Simulation summary

PBEsol gives GaAl2N3 (Cm) (ordering with Cm symmetry, 50% of pairs unlike) a calculated smallest direct gap of 3.134 eV. Measurements on GaAl2N3 (alloy, P63mc) find a band gap of 4.87 eV (film, optical transmittance and reflectance).
PBE gives alpha-quartz BeF2 (shear strain of +0.75% between the [11-20] and [0001] directions) a calculated smallest direct gap of 8.387 eV.
GW (G₀W₀@PBE) gives cubic antiperovskite Ca3SbN (+1% [110] uniaxial strain) a calculated smallest direct gap of 0.810 eV.
PBE gives Na2Bi2S3Se (Imm2) (-1.6% [001] uniaxial strain) (remark: doubtful: the k-points may have missed a band edge, or a crossing of bands) a calculated smallest direct gap of 0.924 eV.
HSE06@PBE predicts that In2Ga6Se5S3 (P3m1) (-0.8% [11-20] uniaxial strain) has a calculated smallest direct gap of 1.548 eV.
PBEsol gives Cd2SSe (P3m1) (+2.25% biaxial strain in the (0001) plane, other dimensions held) a calculated smallest direct gap of 0.590 eV.
HSE06@PBE gives NaPbZrNbO6 (F-43m) a calculated smallest direct gap of 4.493 eV.
PBE+D3(BJ) gives GeSi2N4 (P21/m) (+1% uniaxial strain along [010]) a calculated smallest direct gap of 3.994 eV.
HSE06@PBE gives HfZrO4 (I4_1/a) a calculated smallest direct gap of 6.297 eV.
rev-vdW-DF2 predicts that wurtzite CdSe (P63mc) has a calculated smallest direct gap of 0.411 eV. In the lab, it shows a band gap of 1.8 eV (hexagonal).
PBE predicts that ScSi2TaO8 (I-4m2) (+2% [001] uniaxial strain) has a calculated smallest direct gap of 3.795 eV.
HSE06@PBE predicts that GeSiO4 (P21) (on the lattice of SnSiO4) has a calculated smallest direct gap of 5.808 eV.
HSE06@PBE predicts that Mo4SSe7 (P3m1) (-1.2% biaxial strain parallel to (0001)) has a calculated smallest direct gap of 1.743 eV.
GLLB-SC predicts that MgGeO2 (P4mm) has a calculated smallest direct gap of 3.172 eV.
HSE06@PBE predicts that Mg3Hg3Se5S (Cm) (+1.5% biaxial strain parallel to (001)) has a calculated smallest direct gap of 1.057 eV.
PBE predicts that Ru4Ge3Si (R3) has a calculated smallest direct gap of 0.273 eV.
r2SCAN+rVV10 gives In8Te2Se3S3 (P3m1) a calculated smallest direct gap of 0.558 eV.
PBE+D3(BJ) predicts that Hf4ZrSe10 (P-3m1) (+1.2% biaxial strain parallel to (0001)) has a calculated smallest direct gap of 0.924 eV.
r2SCAN+rVV10 predicts that HfZrTi2O8 (Pmmm) has a calculated smallest direct gap of 2.307 eV.
PBE0 gives Sc2S2Se (I-4m2) (pressurized to 6 GPa) a calculated smallest direct gap of 1.802 eV.
HSE06 predicts that InSb3Se2Te4 (Cm) (remark: doubtful: the step to a band edge, which was taken from another method's bands, may not hold here) has a calculated smallest direct gap of 0.420 eV.
HSE06 gives Hf3TiO8 (I-42m) a calculated smallest direct gap of 5.223 eV.
HSE06@PBE predicts that GaB3N3P (P3m1) has a calculated smallest direct gap of 1.812 eV.
PBE0@PBE gives Mg4ZrN4 (P-43m) (+0.5% biaxial strain in the (001) plane) a calculated smallest direct gap of 4.512 eV.
HSE06@PBE predicts that K2PtH6 (Fm-3m) has a calculated smallest direct gap of 5.122 eV.
PBE0 gives HfZr3O8 (I-42m) (-3.6% biaxial strain in the (001) plane) a calculated smallest direct gap of 6.890 eV.
PBEsol gives BaTiO2S (P4/mmm) (in the PbTiO2S lattice) a calculated smallest direct gap of 0.936 eV.
PBE0 predicts that Ge5Si3 (P3m1) (+1.6% [1-100] uniaxial strain) has a calculated smallest direct gap of 1.519 eV.
r2SCAN predicts that CdZn4S5 (R3m) has a calculated smallest direct gap of 2.006 eV. Experimentally, CdZn4S5 (alloy, F-43m) has a band gap of 3.25 eV (film, 190 nm, optical absorption).
GW (G₀W₀@PBE) predicts that Cu2InAlO4 (P-3m1) has a calculated smallest direct gap of 2.603 eV.
HSE06 gives SrSc2SnO6 (R32) a calculated smallest direct gap of 2.784 eV.
PBE gives Ga2AlN3 (P3m1) a calculated smallest direct gap of 2.186 eV. When Ga2AlN3 (alloy, P63mc) is measured, the band gap is 4.09 eV (film, photoluminescence peak).